r2SCAN run on TiGe2O6(001) surface [C2/c], 5.2 Å slab (remark: doubtful: the result may have an error that comes from the set-up or the analysis) finished: ionization energy = 7.9 eV
MACE-MPA-0 (machine-learned potential) run on TiP-type zirconium monoarsenide, neutral missing zirconium atom, As-rich case, periodic cell with 32 atoms finished: energy of formation = 0.2 eV
r2SCAN run on TaNbO5(010) surface [P2_1/m], 3.8 Å slab finished: calculated minimum vertical band gap = 3.238 eV
PBEsol run on Sc4In2AlN7 [R3m], neutral missing nitrogen atom (site 4 of 7), supercell size: 42 atoms (remark: doubtful) finished: M_tot per cell = 0.199 Bohr magnetons, maximum site-projected spin moment = 0.023 Bohr magnetons
PBEsol run on L12 TiZn3 [Pm-3m], Zr substituting for Ti, 25% Zr finished: a-axis lattice constant = 3.896 angstrom, average distance from the dopant site to its 12 nearest neighbors = 2.795 angstrom, atomic volume change ΔΩ/Ω0 = 3.144 %
PBE run on sinoite (disilicon dinitride oxide), (010) surface plane, 5.5 Å slab finished: ionization energy = 6.4 eV
PW91 run on pyrochlore Lu2Zr2O7 [Fd-3m] (remark: doubtful: it includes the strain energy of another functional's geometry) finished: formation energy from the elements = -3.5 eV per atom
PET-OMat-S (machine-learned potential) run on TaMoS4 [P-6m2], neutral S vacancy (next to 3 Ta), 24-atom cell, from the pure elements (remark: doubtful: it includes the strain energy of another functional's geometry) finished: energy of formation = 2.6 eV
PBEsol run on BaSc2ZrO6 [Pmc2_1] finished: density ρ = 5.466 g cm⁻³, ⟨dNN⟩ = 2.128 angstrom, a-axis lattice constant = 8.199 angstrom, b = 5.417 angstrom, cell length c = 5.670 angstrom, average nearest-neighbor distance around Zr (CN = 8) = 2.267 angstrom
HSE06@PBE run on YTaO4 [P21/c], (010) surface, 9.9 Å film finished: calculated energy band gap = 5.5 eV [observed: YTaO4 (P2/c): optical gap = 5.1 eV (at an unstated temperature, from absorption and luminescence, on a powder)]
PBEsol run on Mo2CrN3 [R32] finished: calculated energy band gap = 0.0 eV
SevenNet-0 (machine-learned potential) run on Al4PN3, two-dimensional (2D) nanosheet (remark: doubtful: the cell and its end members may not have kept one structure) finished: ΔE_mix vs. isostructural 2D AlN and 2D AlP = 217.7 meV per atom
PBE run on Pb4SnS5 [R-3m] finished: volume = 27 Å^3/atom
PBEsol run on SiO2 [P6322], neutral O interstitial, 36-atom cell (remark: doubtful: the cell's symmetry or starting geometry may have kept it from a lower structure) finished: max. displacement of host atoms = 0.304 angstrom
AM05 run on Zn5SSe2Te2 [R3m] (remark: doubtful: it includes the strain energy of another functional's geometry) finished: formation energy from the elements = -0.4 eV per atom
HSE06@PBE run on 2H-tungsten ditelluride, two-dimensional (2D) nanosheet, 1 ML finished: electron affinity (EA) = 3.2 eV
LDA run on cobalt(II) iodide [P-3m1], two-dimensional (2D) nanosheet, 1 ML finished: vacuum work function = 4.8 eV
SevenNet-l3i5 (machine-learned potential) run on CoCuInSb [Pmn2_1] finished: VRH shear modulus G = 20.79 GPa, VRH Young's modulus = 58.19 GPa, Poisson's ratio from the Hill-averaged bulk and shear moduli = 0.399
RPBE run on zincblende cadmium selenide [F-43m] (remark: doubtful: it includes the strain energy of another functional's geometry) finished: formation energy from the elements = -0.6 eV per atom [observed: CdSe (α, P63mc): formation enthalpy = -147.7 kJ/mol (298.15 K, second-law evaluation, Knudsen effusion vapour pressure)]
PBE run on TiNiCu(110) surface [I4mm], 10.8 Å slab (remark: doubtful: it includes the strain energy of another functional's geometry) finished: specific surface energy = 1.9 J/m^2
PBE run on FeB-type TiSi [Pnma], (100) surface, 9.7 Å film (remark: doubtful: it includes the strain energy of another functional's geometry) finished: specific surface energy = 2.5 J/m^2
PBEsol run on LiVF4(110) surface [I4_1/a], 6.9 Å slab finished: ionization energy = 4.7 eV
PBE run on HfTiGe2Si2(100) surface [C2], 4.3 Å slab (remark: doubtful: it includes the strain energy of another functional's geometry) finished: specific surface energy = 1.3 J/m^2
rev-vdW-DF2 run on ordered PbS0.5Se0.5(11-20) surface [R-3m], 4.3 Å slab finished: specific surface energy = 0.3 J/m^2
optB86b-vdW run on TaWS4 [P-6m2], arsenic replacing sulfur (next to 3 Ta), 1 out of 16 (remark: doubtful: it includes the strain energy of another functional's geometry) finished: substitutional energy = 2.4 eV
SevenNet-0 (machine-learned potential) run on 6R-calcium digermanide(11-20) surface, 4.0 Å slab finished: specific surface energy = 0.6 J/m^2
PET-OMAD-S (machine-learned potential) run on PdCoO2 delafossite(11-20) surface, 7.0 Å slab finished: specific surface energy = 1.7 J/m^2
r2SCAN+SOC run on molybdenum(110) surface [Im-3m], 11.2 Å slab finished: calculated energy band gap = 0.0 eV [observed: bulk Mo (Im-3m): band gap = 0 eV (a metal, no gap)]
PBE run on ordered W0.5Mo0.5Te2 [P-6m2], neutral tellurium-on-tungsten antisite, 24-atom supercell, referenced to the pure elements (remark: doubtful: it includes the strain energy of another functional's geometry) finished: energy of formation = 2.7 eV
PBEsol run on Cd6S5Se [P-3m1] (remark: doubtful) finished: electronic density of states near the Fermi level (within about 0.4 eV) = 0.097 states/eV per atom
HSE06@PBE run on BPC2(110) surface [P222_1], 14.3 Å slab finished: calculated minimum vertical band gap = 0.908 eV
MACE-MPA-0+D3(BJ) (machine-learned potential) run on MgScAlO4(11-20) surface [R3m], 8.1 Å slab finished: specific surface energy = 1.5 J/m^2